DFT results

compound  space group  system  method  remark  result  lab value
ordered Sb2S1.5Se0.5Te  -  free-standing 2D crystal, in-plane uniaxial ε = +2.4%, ⊥ shortest lattice translation, other dimensions kept constant  DFT-PBEsol  -  theoretical direct band gap 1.020 eV  -
AgAsBiI  Pmc21  -  DFT-PBEsol  -  ΔE_f 0.15 eV atom⁻¹  -
BGaP2  P3m1  -  PET-OMat-S (machine-learned potential)  -  C44 69.25 GPa; Voigt-Reuss-Hill Poisson ratio ν_VRH 0.206; calculated Vickers hardness (empirical relation) 11.22 GPa; polycrystalline longitudinal sound velocity 7.376 km/s; polycrystalline transverse sound velocity 4.486 km/s; θ_D from the mean sound velocity 585.3 K  -
TiO2 (titanium(IV) oxide)  P6422  -  DFT (LDA)  -  theoretical direct band gap 3.516 eV  TiO2 (anatase, I41/amd): smallest direct gap 3.98 eV (experiment quoted from earlier work)
KBiO2  P4mm  -  r²SCAN+D4  doubtful  m_h* (harmonic average over directions) 1.428 m_e  -
MoW2  P-3m1  (0001) in-plane biaxial strain of -0.75%  PET-MAD-S 1.6 (machine-learned potential)  without LO-TO splitting  top zone-centre optical mode 207 cm^-1  -
Al2O6PbSn  P4/mmm  -  MACE-MPA-0 (machine-learned potential)  -  lowest zone-center optical phonon frequency (negative if imaginary) -167.9 cm^-1  -
La2NiAlO6  P4/mmm  at 5 GPa  SevenNet-0 (machine-learned potential)  -  average volume per atom 11.0 A^3/atom  -
γ-lithium orthophosphate  -  (001) in-plane biaxial strain of -2%  DFT-PBEsol  -  strain energy per atom 4.694 meV/atom; mean biaxial stress (tension positive) -3.484 GPa  -
ordered MoS0.5SeTe0.5  Cm  -  r²SCAN+D3(BJ)  -  effective mass of electrons 0.62 m_e  -
NbRu9TaTi  P4mm  -  DFT (r2SCAN)  -  average volume per atom 14.4 A^3/atom  -
NaFeO2 (sodium ferrite)  C2/m  -  DFT (r2SCAN)  -  average volume per atom 10.5 A^3/atom  NaFeO2 (Pna21): volume 13.60 Å³/atom (diffraction)
CsPbI3 (caesium lead triiodide)  Pm-3m  same cell size and shape as CsPbBr3  DFT-PBEsol  -  effective mass of electrons 0.07 m_e  -
FeLi2NiO4  I-4m2  (110) in-plane biaxial strain of +1.6%  DFT-PBEsol  -  density of states within about 0.2 eV of the Fermi energy 0.582 states/eV per atom; spin polarization ratio near the Fermi energy -44.40 %; maximum local spin moment 2.879 μ_B; strain energy per atom 2.536 meV/atom; mean biaxial stress (tension positive) 3.774 GPa  -
2H-zinc monosulfide  -  -  PET-OMat-S (machine-learned potential)  -  average volume per atom 20.2 A^3/atom  volume 19.81 Å³/atom (diffraction)
BaBiNiO4  Pnma  -  PBE+U  -  maximum local spin moment 2.010 μ_B  -
MoNbPt6  P-6m2  -1% uniaxial deformation along [0001]  PET-OMat-S (machine-learned potential)  -  average volume per atom 15.7 A^3/atom  -
BiS3Sb  -  free-standing 2D crystal  DFT-PBE  -  m_h* (harmonic average over directions) 0.700 m_e  -
ZrGeSi2O8  Pm  -  PET-OMAD-S (machine-learned potential)  -  incompressibility 246 GPa  -
GaP2Sb  Pmmn  -  LAK  doubtful  density of states within about 0.2 eV of the Fermi energy 0.304 states/eV per atom  -
ordered ZrSe0.25Te1.75  P3m1  -  DFT (r2SCAN)  -  density of states within about 0.4 eV of the Fermi energy 0.371 states/eV per atom  -
ClFe2P  P4mm  -2% uniaxial deformation along [110]  rev-vdW-DF2  -  net magnetization 1.06 Bohr magnetons per atom  -
MoO9W2  Cmmm  (001) in-plane biaxial strain of -0.5%  DFT-PBEsol  -  theoretical direct band gap 1.024 eV  -
Sb (elemental antimony)  P63/mmc  -  r²SCAN+D4  doubtful  density of states within about 0.4 eV of the Fermi energy 0.449 states/eV per atom; energy per atom referenced to the Pm-3m structure 127.1 meV/atom  -
marcasite-type ruthenium diarsenide  Pnnm  +1.5% uniaxial deformation along [010]  DFT (r2SCAN)  -  average volume per atom 17.0 A^3/atom  unstrained RuAs2 (Pnnm): volume 16.61 Å³/atom (diffraction)
2H-CuO2Sc  P63/mmc  under 3 GPa  LDA (VWN)  -  effective mass of electrons 1.08 m_e  -
Ni3Pd2  Immm  FM spin arrangement  DFT-PBE  -  density of states within about 0.4 eV of the Fermi energy 1.498 states/eV per atom; spin polarization ratio near the Fermi energy -66.83 %; maximum local spin moment 0.827 μ_B  -
Fe3LaSi2  P6/mmm  -  PET-OMat-S (machine-learned potential)  not the ground state  ΔE_f -0.43 eV atom⁻¹  -
A-site-ordered perovskite BaLaCo2O6  P4/mmm  +1.5% shear strain between [001] and [110]  DFT-PBE  -  theoretical E_gap 0.00 eV  -
ordered Sc0.6In0.2Al0.2N  I4mm  +3% equibiaxial strain in (110), other strain components zero  DFT-PBE  -  m_h* (harmonic average over directions) 0.342 m_e  -
InSe (indium(II) selenide)  P63mc  -  PET-MAD-S 1.6 (machine-learned potential)  -  ΔE_f -0.38 eV atom⁻¹  InSe (phase not stated): formation enthalpy -120 kJ/mol, or -0.622 eV/atom
GeMg6SiSn  Imm2  (010) in-plane biaxial strain of +2.4%  vdW-DF-cx  -  average volume per atom 23.8 A^3/atom  -